{"formula": "SrSbPO6", "sg": "P312", "xc": "r2SCAN", "computed direct gap Eg,dir [eV]": 4.433}
{"formula": "zinc-blende ZnSe", "sg": "F-43m", "case": "-3% uniaxial strain along [001]", "measured": "unstrained ZnSe (F-43m): band gap = 2.58 eV (298 K, direct)", "xc": "r2SCAN", "computed direct gap Eg,dir [eV]": 1.798}
{"formula": "full-Heusler TiFe2Ge", "sg": "Fm-3m", "xc": "DSH", "computed direct gap Eg,dir [eV]": 2.626}
{"formula": "InHBr", "sg": "Immm", "xc": "HSE06", "computed direct gap Eg,dir [eV]": 2.184}
{"formula": "Ag2Zn2In2TeSe5", "sg": "P1", "xc": "HSE06", "computed direct gap Eg,dir [eV]": 0.952}
{"formula": "LuCdNO", "sg": "Pmma", "case": "on the lattice of MgLuNO", "xc": "PBEsol", "computed direct gap Eg,dir [eV]": 0.724}
{"formula": "Cs2PoI6", "sg": "I4/m", "case": "+3% biaxial strain in the (001) plane", "xc": "HSE06", "computed direct gap Eg,dir [eV]": 2.323}
{"formula": "ZnBeS2", "sg": "P-4m2", "xc": "DD-r²SCANH", "computed direct gap Eg,dir [eV]": 4.724}
{"formula": "HgCd4S4Te", "sg": "Imm2", "case": "+2% biaxial strain in the (001) plane, other dimensions held", "xc": "HSE06", "computed direct gap Eg,dir [eV]": 1.052, "total energy per atom referenced to zero strain [meV atom⁻¹]": 7.671, "⟨σ∥⟩ (tension positive) [GPa]": 2.153}
{"formula": "B2NP", "sg": "P-4m2", "case": "-1% uniaxial strain along [001]", "xc": "HSE06", "computed direct gap Eg,dir [eV]": 1.425}
{"formula": "KPbIrH6", "sg": "P3m1", "xc": "LDA", "computed direct gap Eg,dir [eV]": 2.041}
{"formula": "CdHgO2", "sg": "P63/mmc", "xc": "HSE06", "computed direct gap Eg,dir [eV]": 2.016}
{"formula": "ZnAg2SiSe2S2", "sg": "C2", "xc": "HSE06", "computed direct gap Eg,dir [eV]": 2.481}
{"formula": "Mo2ZrO8", "sg": "C2/c", "case": "+2% uniaxial strain along [100]", "xc": "OFR2", "computed direct gap Eg,dir [eV]": 3.057}
{"formula": "InKSe2", "sg": "I-4m2", "case": "on the lattice of KInS2", "measured": "InKSe2 (C2/c): optical gap = 2.71 eV (at an unstated temperature, from a Tauc plot of absorption, on a film)", "xc": "rev-vdW-DF2", "computed direct gap Eg,dir [eV]": 1.317}
{"formula": "AlIn2N3", "sg": "P3m1", "case": "at 15 GPa", "xc": "HSE06", "computed direct gap Eg,dir [eV]": 1.661}
{"formula": "NbYO4", "sg": "P2/c", "case": "+1.2% uniaxial strain along [100]", "measured": "unstrained NbYO4 (monoclinic fergusonite, C2/c): band gap = 4.55 eV (powder, UV-vis diffuse reflectance)", "xc": "revTPSS", "computed direct gap Eg,dir [eV]": 3.958}
{"formula": "H4NF-III", "xc": "HSE06", "computed direct gap Eg,dir [eV]": 8.595}
{"formula": "PdHfGe", "sg": "F-43m", "xc": "PBE0", "computed direct gap Eg,dir [eV]": 2.675}
{"formula": "GaInSc2N4", "sg": "Cmmm", "xc": "HSE06", "computed direct gap Eg,dir [eV]": 1.700}
{"formula": "AlBiO3", "sg": "Cm", "xc": "rev-vdW-DF2", "computed direct gap Eg,dir [eV]": 2.529}
{"formula": "alpha-GeTe", "sg": "R3m", "case": "+3.6% shear strain between [11-20] and [1-100]", "xc": "LDA", "remark": "doubtful: the gap is so narrow that the bands may be crossed or inverted", "computed direct gap Eg,dir [eV]": 0.459}
{"formula": "AlGaIn3As5", "sg": "Cm", "xc": "PBE0", "computed direct gap Eg,dir [eV]": 1.482}
{"formula": "AgNa2Cl3", "sg": "Immm", "case": "+2% biaxial strain in the (001) plane", "xc": "rMGGAC", "computed direct gap Eg,dir [eV]": 3.824}